Computed values

* GdFeO3-type bismuth manganese trioxide: hybrid DFT (HSE06) calculated band gap 2.80 eV [expt.: BiMnO3 (monoclinic distorted perovskite, C2/c): band gap 0.9 eV (powder, soft X-ray emission and absorption)]
* B7Se2 (space group C2/m): r2SCAN+rVV10 calculated band gap 0.00 eV
* CuAlSnS4 (space group Cmcm): hybrid DFT (HSE06) calculated band gap 0.19 eV
* Bi3Te3BrCl2 (space group P63cm): r2SCAN+rVV10 calculated band gap 1.48 eV
* Ag2GeS3 (space group Cc): DD-RSH-CAM with spin-orbit coupling calculated band gap 2.43 eV [expt.: Ag2GeS3 (Cmc21): band gap 1.98 eV (optical absorption edge)]
* Cs4CaCdSe4 (space group I222): hybrid DFT (HSE06) calculated band gap 3.09 eV
* Tl3NbTe4 (space group I-43m): hybrid DFT (HSE06) calculated band gap 1.95 eV
* Cs3Li3As2 (space group R-3m), start: r²SCAN: GW (G₀W₀@r2SCAN) calculated band gap 2.18 eV
* WMnB (space group P4/mbm), spin-paired calculation: DFT (r2SCAN) calculated band gap 0.00 eV
* LaFeMoO6 (space group P3): r2SCAN+U calculated band gap 2.27 eV
* chalcopyrite copper indium ditelluride: hybrid DFT (HSE06) calculated band gap 1.02 eV [expt.: band gap 0.95 eV (chalcopyrite, 298 K)]
* Co3Ge2 (space group C2/m): DFT (r2SCAN) calculated band gap 0.00 eV
* Li4Cd6Se5S3 (space group P-4m2): DFT (r2SCAN) calculated band gap 1.40 eV
* CsBiO2 (space group C2/c): DD-r2SCANH with spin-orbit coupling calculated band gap 4.42 eV
* RbAg4As2 (space group P63/mmc): DFT (r2SCAN) calculated band gap 0.00 eV
* KTh2Se6 (space group Immm): DFT (r2SCAN) calculated band gap 0.00 eV
* BaSn (space group Cmcm): r2SCAN+rVV10 calculated band gap 0.00 eV
* K2CuAuBr6 (space group P21/c): hybrid DFT (HSE06) calculated band gap 0.66 eV
* chromium antimonate (CrSbO4) (space group I41md): r2SCAN+rVV10 calculated band gap 1.12 eV
* Rh2I5Cl (space group Cc): r2SCAN+rVV10 calculated band gap 1.16 eV
* ZnWTeO6 (space group P21212): hybrid DFT (HSE06) calculated band gap 4.71 eV
* AlCrF5 (space group C2/c): r2SCAN+U calculated band gap 2.57 eV
* fct iron platinum: DFT-PBE calculated band gap 0.00 eV
* KAgO (space group Cmc21): hybrid DFT (HSE06) calculated band gap 2.58 eV
* Cs2CdSnTe4 (space group I-42m): hybrid DFT (HSE06) calculated band gap 1.61 eV
* Pb5I2F8 (space group R3m): hybrid DFT (HSE06) calculated band gap 3.73 eV
* LuOF (space group R-3m): hybrid DFT (HSE06) calculated band gap 7.01 eV
* Pb4Br5Cl3 (space group Pm): hybrid DFT (HSE06) calculated band gap 4.25 eV
* lead diiodide (PbI2) (space group P42/mnm): r2SCAN+rVV10 calculated band gap 2.28 eV [expt.: PbI2 (hexagonal, P-3m1): band gap 2.3 eV (300 K, direct)]
* Ra2P2PoS5 (space group P-1): hybrid DFT (HSE06) calculated band gap 2.16 eV
* LiBeBO3 (space group P1): hybrid DFT (HSE06) calculated band gap 8.34 eV
* NaOH·H2O (space group P21): HSE06+D3 calculated band gap 6.15 eV